DFT results

tetragonal Fe<sub>13</sub>Mn<sub>3</sub> (P4/mmm) by AM05 -> density of states within about 0.4 eV of the Fermi energy 1.145 states/eV per atom, near-E<sub>F</sub> spin polarization 43.58 %, largest on-site spin moment 2.240 μB
GaAs (gallium arsenide), biaxially strained by +1% in the (110) plane by PBE+D3 -> strain-induced change in total energy 2.184 meV/atom, half-trace of the in-plane stress tensor (compression negative) 1.399 GPa
rhombohedral ordered Si<sub>0.5</sub>Ge<sub>0.5</sub> (R-3m) by GFN1-xTB (tight binding) (remark: without LO-TO splitting) -> top zone-centre optical mode 436 cm-1; vs experimental value: Si0.5Ge0.5 (diamond-type random alloy, Fd-3m): highest zone-centre phonon = 490 cm⁻¹ (film, 300 K, Raman scattering)
orthorhombic CdHgPCl (Pmm2), biaxially strained by +1.2% in the (010) plane by MACE-MPA-0 (machine-learned potential) -> cell volume per atom 30.0 Å³ per atom
orthorhombic CdZn<sub>2</sub>Se<sub>2</sub>Te (Imm2) by PBE -> density of states within about 0.2 eV of the Fermi energy 0.198 states/eV per atom
L12 AuCu<sub>3</sub> (Pm-3m), biaxially strained by +1.6% in the (001) plane by rSCAN (remark: doubtful) -> average band velocity magnitude at E<sub>F</sub> 9.022 10⁵ m/s
monoclinic Au<sub>2</sub>PdIn<sub>3</sub>Sn<sub>6</sub> (Cm), biaxially strained by +0.75% in the (100) plane by PET-OMAD-S (machine-learned potential) -> cell volume per atom 24.9 Å³ per atom
SnPb2Ge3 (I-4m2) by r2SCAN (remark: doubtful: it includes the strain energy of another functional's geometry) -> formation energy per atom 0.19 eV atom⁻¹
monoclinic Ga<sub>2</sub>HgSn (Cm), lattice fixed to that of HgPb<sub>2</sub>Sn by vdW-DF2 (remark: doubtful) -> average band velocity magnitude at E<sub>F</sub> 6.414 10⁵ m/s
Fe3Ni (Pm-3m), on the lattice of Fe3Pt by PBEsol -> largest on-site spin moment 2.624 μB
cubic PdNi<sub>3</sub> (Fm-3m), under an applied pressure of 12 GPa by PBEsol -> cell volume per atom 11.1 Å³ per atom
lithium niobite (LiNbO<sub>2</sub>), biaxially strained by +0.5% in the (11-20) plane by PBEsol -> perpendicular strain ε<sub>⊥</sub> along the (11-20) normal -0.185 %
hexagonal Sc<sub>6</sub>BSnSi (P-6) by PET-OMat-S (machine-learned potential) (remark: without LO-TO splitting) -> top zone-centre optical mode 426 cm-1
tetragonal RuAl<sub>2</sub> (I4/mmm) by PBE -> bulk modulus K 166 GPa
FeZn2V2O8 (Cmce) by PBE+U -> a-axis length 6.207 Å, b lattice parameter 11.74 Å, c lattice constant 8.440 Å
Ca4P2O (I4/mmm) by LDA (remark: doubtful) -> average ε<sub>∞</sub> 8.090, directionally averaged long-wavelength refractive index 2.844
CdZn2S3 (P63mc) by PET-OMat-S (machine-learned potential) -> cell volume per atom 22.1 Å³ per atom
monoclinic ScRh<sub>6</sub>C<sub>2</sub>S<sub>2</sub> (Pm), biaxially strained by +3% in the (100) plane by TPSS -> computed bandgap energy 0.00 eV
orthorhombic MnSO<sub>4</sub> (manganese sulfate) (Cmcm), moments aligned ferromagnetically by r2SCAN -> a-axis length 5.280 Å, b lattice parameter 8.050 Å, theoretical density 3.480 g/cm3, average nearest-neighbor distance 1.577 Å; vs experimental value: MnSO4 (Cmcm): a = 5.267, b = 8.046, c = 6.848 Å (diffraction, on the paper's own axes); MnSO4 (α, Cmcm): density = 3.46 g/cm³ (X-ray density, from lattice constants)
trigonal Ba<sub>3</sub>SrTa<sub>2</sub>O<sub>9</sub> (P-3m1) by PBEsol -> computed smallest direct gap 3.447 eV
trigonal ordered CdS<sub>0.25</sub>Se<sub>0.75</sub> (P3m1) by PBEsol -> computed smallest direct gap 0.581 eV
monoclinic AgCuMn<sub>2</sub>As<sub>2</sub> (Pm), uniaxial strain ε = -0.75% along [100] by LDA -> magnetic moment 0.00 μB per atom
GeSi5 (I-4m2), -2.25% biaxial strain in the (001) plane by GW (G₀W₀@PBE) -> computed smallest direct gap 1.240 eV
orthorhombic SnO (tin monoxide) (Pmn2<sub>1</sub>), uniaxial strain ε = -1% along [001] by PET-OMat-S+D3(BJ) (machine-learned potential) -> cell volume per atom 17.9 Å³ per atom; vs experimental value: unstrained SnO (P4/nmm): volume = 17.46 Å³/atom (diffraction)
InGa6AlN8 (P-42m), -2.4% biaxial strain in the (001) plane by PBE -> perpendicular strain ε<sub>⊥</sub> along the (001) normal 2.527 %
hexagonal ZnSe (zinc selenide) (P6<sub>3</sub>/mmc) by r2SCAN (remark: doubtful: it includes the strain energy of another functional's geometry) -> formation energy per atom -0.51 eV atom⁻¹; vs experimental value: ZnSe (F-43m): formation enthalpy = -163 kJ/mol (298 K)
L10 PtZn (P4/mmm), biaxially strained by -2% in the (001) plane by LDA -> density of states within about 0.2 eV of the Fermi energy 0.221 states/eV per atom, average band velocity magnitude at E<sub>F</sub> 11.73 10⁵ m/s, strain-induced change in total energy 8.014 meV/atom
B1 cesium chloride by PBEsol -> conduction-band effective mass 0.40 m0
TiSiO4 (Cmmm), -0.75% uniaxial strain along [100] by rigid-ion Morse (force field) -> strain-induced change in total energy 0.554 meV/atom, tension-positive uniaxial stress -2.551 GPa
orthorhombic PtCo<sub>5</sub>Si<sub>3</sub> (Amm2) by LDA -> magnetic moment 0.36 μB per atom
rhombohedral ordered AlP<sub>0.5</sub>As<sub>0.5</sub> (R3m) by PW91 -> conduction-band effective mass 0.33 m0
rock-salt TiN (Fm-3m) by PBE -> density of states within about 0.2 eV of the Fermi energy 0.405 states/eV per atom, average band velocity magnitude at E<sub>F</sub> 7.306 10⁵ m/s